With r²SCAN, we obtain for Li3Mn4FeNi3CuGe4 in P-43m a formation enthalpy of -0.25 eV/atom.
Calculations on zinc-blende magnesium sulphide with GW (G0W0@r2SCAN) yield a calculated bandgap of 5.59 eV.
Calculations on KPo4Te3 in Pm-3m with r2SCAN+rVV10 yield a calculated bandgap of 0.00 eV.
Calculations on Ag2MgSnS4 in I-4 (temperature: 300) with Boltzmann equation in r2SCAN+rVV10 yield an orientation-averaged phonon thermal conductivity at 300 K from r²SCAN Boltzmann transport calculations of 0.60 W m⁻¹ K⁻¹, a minimum principal component of κ_ph(300 K) from the BTE at the r²SCAN level of 0.55 W m⁻¹ K⁻¹, a lattice thermal conductivity anisotropy ratio κ_max/κ_min at 300 K (BTE, r2SCAN) of 1.12, a mode-averaged phonon linewidth normalized by frequency at 300 K in r2SCAN with van der Waals corrections of 5.1 % and an off-diagonal share of the lattice thermal conductivity at 300 K from r2SCAN Boltzmann transport of 21.79 %.
Calculations on AgInTe2 (silver indium ditelluride) in I-42d with Meep, on r2SCAN+rVV10 with the gap of HSE06 yield an extinction ratio of the wire-grid polariser at a wavelength of 248 nm of 40.4 dB and a wire-grid polarizer transmittance at 248 nm of 41 %.
With PBEsol, we obtain for Sc3HfTiN5 in R3m a bulk modulus of 241 GPa.
Calculations on a (111)-oriented surface of GeSe2 (germanium(IV) selenide) in Fdd2 with r2SCAN+rVV10 (remark: perhaps lowered by a distortion) yield a surface energy of 0.28 J/m^2.
With PBEsol, with HSE06's band energies, we obtain for TmZr2Pt2AgSn3 in P3m1 (carriers: holes) a μ_h (best axis, full matrix elements) of 160 cm² V⁻¹ s⁻¹, a basal-plane hole mobility (tetragonal, trigonal or hexagonal crystal) of 160 cm² V⁻¹ s⁻¹, a μ_p ∥ c (uniaxial crystal) of 26 cm² V⁻¹ s⁻¹, a weighted hole mobility μ(m*_DOS/m_e)^(3/2) of 210 cm² V⁻¹ s⁻¹, a hole momentum relaxation time of 39 fs and a magnitude of the Seebeck coefficient at a hole concentration of 10¹⁸ cm⁻³ in that model of 490 μV K⁻¹.
Calculations on Mg3WO2(OH)2S2 in P3m1 with r2SCAN+rVV10 yield a shear elastic modulus of 36 GPa and a modulus of elasticity of 90 GPa.
With r2SCAN+U, we obtain for ζ-vanadia a magnetic moment of 0.00 μ_B/atom.
With HSE06, with r2SCAN's spin-orbit correction, we obtain for Y4In2O9 in Cmc21 (wavelength: 213, thickness: 1200, diameter: 40, bias: 3, gap: HSE06, bands: semilocal) a calculated bandgap of the photodiode absorber of 3.99 eV.
With PBEsol, we obtain for Hf3Ti2GeB8 in P-6m2 an atomic volume of 10.4 A^3/atom.
With r2SCAN+U, we obtain for Sr2CuO3 in Immm a frequency of the lowest Γ-point optical mode of 119 1/cm.
Calculations on γ-germanium monoselenide with r2SCAN+rVV10 yield an atomic volume of 23.7 A^3/atom. As measured, GeSe (Pnma) has a volume of 22.57 Å³/atom (diffraction).
With HSE06, we obtain for La3Ga5O12 (lanthanum gallium garnet) in Ia-3d a formation enthalpy of -2.61 eV/atom.
With r²SCAN, we obtain for HfNb3Zn in P4mm a calculated bandgap of 0.00 eV.